DFT-PBE gives Li₂NiTiO₄ (#74) a highest magnetic moment on any atom of 1.32 μ_B, a saturation magnetisation μ_0M_s of 0.00 T and an E(lowest non-FM order) − E(FM) of -309 meV per magnetic atom. DFT (r2SCAN) predicts that NbF₂ (#136) has a highest magnetic moment on any atom of 1.59 μ_B and a saturation magnetisation μ_0M_s of 0.78 T. r2SCAN+rVV10 gives Eu₂VO₄ (#139) a highest magnetic moment on any atom of 6.46 μ_B, a saturation magnetisation μ_0M_s of 1.97 T, an unsigned degree of spin polarisation at EF of 100 % and an E(lowest non-FM order) − E(FM) of 6 meV per magnetic atom. When Ca2CoTeO6 (P21/c) is measured, the ordered moment is 2.37 μB (for Co, at 2.2 K, by neutron diffraction, on a powder). r2SCAN+U predicts that Ca₂CoTeO₆ (#14) has a highest magnetic moment on any atom of 2.62 μ_B and a saturation magnetisation μ_0M_s of 0.00 T. r2SCAN+rVV10 gives In₂CrAsTe₃ (#160) (remark: the magnetic order is undecided) a highest magnetic moment on any atom of 3.30 μ_B, a saturation magnetisation μ_0M_s of 0.00 T and an E(lowest non-FM order) − E(FM) of -1 meV per magnetic atom. DFT (r2SCAN) predicts that Sc₃Os₂B (#227) has a highest magnetic moment on any atom of 0.06 μ_B, a saturation magnetisation μ_0M_s of 0.06 T, an unsigned degree of spin polarisation at EF of 19 % and an E(lowest non-FM order) − E(FM) of 10 meV per magnetic atom. DFT (r2SCAN) gives NaCrAs (#129) a highest magnetic moment on any atom of 3.12 μ_B, a saturation magnetisation μ_0M_s of 0.00 T, an unsigned degree of spin polarisation at EF of 0.0 % and an E(lowest non-FM order) − E(FM) of -121 meV per magnetic atom. r2SCAN+U predicts that MnNbO₄ (#12) has a highest magnetic moment on any atom of 3.33 μ_B, a saturation magnetisation μ_0M_s of 0.00 T and an E(lowest non-FM order) − E(FM) of -2.3 meV per magnetic atom. r2SCAN+U predicts that Cs₂CoO₃ (#12) has a highest magnetic moment on any atom of 2.84 μ_B and a saturation magnetisation μ_0M_s of 0.00 T. DFT (r2SCAN) predicts that Ca₂Os₂O₇ (#227) has a highest magnetic moment on any atom of 1.09 μ_B, a saturation magnetisation μ_0M_s of 0.00 T and an E(lowest non-FM order) − E(FM) of -222 meV per magnetic atom. r2SCAN+U gives Sr₂CoO₄ (#4) a highest magnetic moment on any atom of 2.93 μ_B, a saturation magnetisation μ_0M_s of 0.00 T and an E(lowest non-FM order) − E(FM) of -13 meV per magnetic atom. r2SCAN+rVV10 predicts that CoFeO(PO₄) (#15) has a highest magnetic moment on any atom of 3.81 μ_B, a saturation magnetisation μ_0M_s of 0.00 T and an E(lowest non-FM order) − E(FM) of -102 meV per magnetic atom. DFT (r2SCAN) gives BaFe2O2S2 (C2/m) a highest magnetic moment on any atom of 3.25 μ_B, a saturation magnetisation μ_0M_s of 0.00 T and an E(lowest non-FM order) − E(FM) of -494 meV per magnetic atom. DFT (r2SCAN) gives Zr₂Fe₃Si (#194) a highest magnetic moment on any atom of 2.23 μ_B, a saturation magnetisation μ_0M_s of 0.59 T, an unsigned degree of spin polarisation at EF of 31 % and an E(lowest non-FM order) − E(FM) of 9 meV per magnetic atom. Experiment gives CrCl2 (Pnnm) an ordered moment of 3.68 μB (for Cr, 4.2 K). DFT (r2SCAN) predicts that CrCl₂ (#127) has a highest magnetic moment on any atom of 3.37 μ_B, a saturation magnetisation μ_0M_s of 0.00 T and an E(lowest non-FM order) − E(FM) of -19 meV per magnetic atom. DFT (r2SCAN) gives Ti3O2F5 (Immm) a highest magnetic moment on any atom of 0.46 μ_B, a saturation magnetisation μ_0M_s of 0.00 T, an unsigned degree of spin polarisation at EF of 0.0 % and an E(lowest non-FM order) − E(FM) of -5 meV per magnetic atom. r2SCAN+U predicts that CsK₂CoF₆ (#2) (remark: the magnetic order is undecided) has a highest magnetic moment on any atom of 3.16 μ_B, a saturation magnetisation μ_0M_s of 0.00 T and an E(lowest non-FM order) − E(FM) of 0.0 meV per magnetic atom. r2SCAN+rVV10 predicts that V₃SeI₇ (#156) has a highest magnetic moment on any atom of 1.91 μ_B, a saturation magnetisation μ_0M_s of 0.21 T and an E(lowest non-FM order) − E(FM) of 3 meV per magnetic atom. r2SCAN+U predicts that Mn₄SbI₅ (#2) has a highest magnetic moment on any atom of 4.47 μ_B, a saturation magnetisation μ_0M_s of 0.00 T and an E(lowest non-FM order) − E(FM) of -108 meV per magnetic atom. DFT (r2SCAN) predicts that CoS (#225) has a highest magnetic moment on any atom of 0.99 μ_B, a saturation magnetisation μ_0M_s of 0.00 T, an unsigned degree of spin polarisation at EF of 0.0 % and an E(lowest non-FM order) − E(FM) of -20 meV per magnetic atom. DFT-PBE gives Gd₃PdAl₅ (#189) a highest magnetic moment on any atom of 7.03 μ_B, a saturation magnetisation μ_0M_s of 0.43 T, an unsigned degree of spin polarisation at EF of 1 % and an E(lowest non-FM order) − E(FM) of -9 meV per magnetic atom. r2SCAN+rVV10 gives KNi₂F₈ (#2) a highest magnetic moment on any atom of 1.98 μ_B and a saturation magnetisation μ_0M_s of 0.24 T. DFT (r2SCAN) predicts that ScMgGe (P4/nmm) has a highest magnetic moment on any atom of 0.33 μ_B, a saturation magnetisation μ_0M_s of 0.16 T, an unsigned degree of spin polarisation at EF of 8 % and an E(lowest non-FM order) − E(FM) of 9 meV per magnetic atom. DFT (r2SCAN) gives TiTaCo₆ (#38) a highest magnetic moment on any atom of 1.56 μ_B, a saturation magnetisation μ_0M_s of 0.00 T, an unsigned degree of spin polarisation at EF of 0.0 % and an E(lowest non-FM order) − E(FM) of -9.1 meV per magnetic atom. r2SCAN+U+rVV10 gives LiMnCl₄ (#43) a highest magnetic moment on any atom of 3.77 μ_B, a saturation magnetisation μ_0M_s of 0.37 T and an E(lowest non-FM order) − E(FM) of 6 meV per magnetic atom. r2SCAN+U gives Rb₉Ni₈O₁₇ (#8) (remark: the magnetic order is undecided) a highest magnetic moment on any atom of 0.82 μ_B, a saturation magnetisation μ_0M_s of 0.14 T and an unsigned degree of spin polarisation at EF of 100 %. In experiments on MnB2 (P6/mmm), the ordered moment is 2.6 μB (for Mn, 77 K) and the saturation moment per atom is 0.19 μB (per Mn atom, corrected for Mn3B4 impurity). DFT (r2SCAN) gives MnB₂ (#55) a highest magnetic moment on any atom of 3.85 μ_B, a saturation magnetisation μ_0M_s of 0.00 T, an unsigned degree of spin polarisation at EF of 0.0 % and an E(lowest non-FM order) − E(FM) of -17.6 meV per magnetic atom. r2SCAN+U predicts that Cr₅F₁₃ (#11) has a highest magnetic moment on any atom of 2.85 μ_B, a saturation magnetisation μ_0M_s of 0.00 T and an E(lowest non-FM order) − E(FM) of -81 meV per magnetic atom. DFT (r2SCAN) gives BaReO₃ (#194) a highest magnetic moment on any atom of 1.00 μ_B, a saturation magnetisation μ_0M_s of 0.00 T and an E(lowest non-FM order) − E(FM) of -304 meV per magnetic atom. DFT (r2SCAN) gives Mn₄TaS₈ (#8) a highest magnetic moment on any atom of 4.06 μ_B, a saturation magnetisation μ_0M_s of 0.04 T and an E(lowest non-FM order) − E(FM) of -59 meV per magnetic atom. r2SCAN+U+rVV10 gives MnThI₆ (#148) a highest magnetic moment on any atom of 4.63 μ_B, a saturation magnetisation μ_0M_s of 0.00 T and an E(lowest non-FM order) − E(FM) of -1 meV per magnetic atom. r2SCAN+rVV10 predicts that Ni(NH₃)₂I₂ (#44) has a highest magnetic moment on any atom of 1.44 μ_B, a saturation magnetisation μ_0M_s of 0.00 T and an E(lowest non-FM order) − E(FM) of -111 meV per magnetic atom.